Task: estimate the PBE result for CdN$_2$Zr (R-3m, #166).
Answer: bulk modulus K 168 GPa

Q: What does PET-OMat-S (machine-learned potential) give for ZnAg3 (Cmmm)?
A: The bulk modulus K is 86 GPa.

Task: estimate the GFN1-xTB (tight binding) result for wurtzite AlAs (P63mc) (on the lattice of GaAs).
Answer: bulk modulus K 34 GPa
As measured, unstrained AlAs (zincblende, F-43m) has a bulk modulus of 77 GPa.

Task: estimate the optB88-vdW result for SnO (tin monoxide) (Pmn2$_1$, #31).
Answer: bulk modulus K 16 GPa
In the lab, SnO (P4/nmm) shows a bulk modulus of 35 GPa (powder, energy-dispersive X-ray diffraction under pressure).

Q: What does MACE-MPA-0 (machine-learned potential) give for CuMgSSe (P3m1, #156)?
A: The bulk modulus K is 54 GPa.

Q: What does PBEsol give for HfNNbO$_3$ (P2$_1$, #4)?
A: The bulk modulus K is 231 GPa.

Q: What does PBE give for Al$_2$Pd (Fm-3m, #225)?
A: The bulk modulus K is 110 GPa.

Task: estimate the PET-MAD-S 1.6 (machine-learned potential) result for GeSi$_3$TiZr (C2, #5).
Answer: bulk modulus K 114 GPa

Q: What does PBE give for rock-salt thallium(I) iodide (remark: doubtful)?
A: The bulk modulus K is 14 GPa.
Measurements on TlI (Cmcm) find a bulk modulus of 17.1 GPa.

Q: What does r2SCAN give for CSi$_3$ (P3m1, #156)?
A: The bulk modulus K is 120 GPa.

Task: estimate the PBE result for Ag$_2$K$_3$O$_2$Rb$_3$ (P-4m2, #115).
Answer: bulk modulus K 15 GPa

Task: estimate the MACE-MPA-0+D3(BJ) (machine-learned potential) result for N$_3$Sc$_2$Y (P-3m1, #164).
Answer: bulk modulus K 189 GPa

Q: What does PET-OMat-S+D3(BJ) (machine-learned potential) give for InN$_2$Sc (P4/mmm, #123)?
A: The bulk modulus K is 185 GPa.

Task: estimate the PET-OMAD-S (machine-learned potential) result for ZrNb2RuSi4 (Pm).
Answer: bulk modulus K 176 GPa

Task: estimate the PBEsol result for rock-salt TiC (Fm-3m).
Answer: bulk modulus K 269 GPa
Experimentally, it has a bulk modulus of 242 GPa (rock-salt).

Task: estimate the PBE result for B2 AlCo.
Answer: bulk modulus K 180 GPa
Experimentally, it has a bulk modulus of 162 GPa.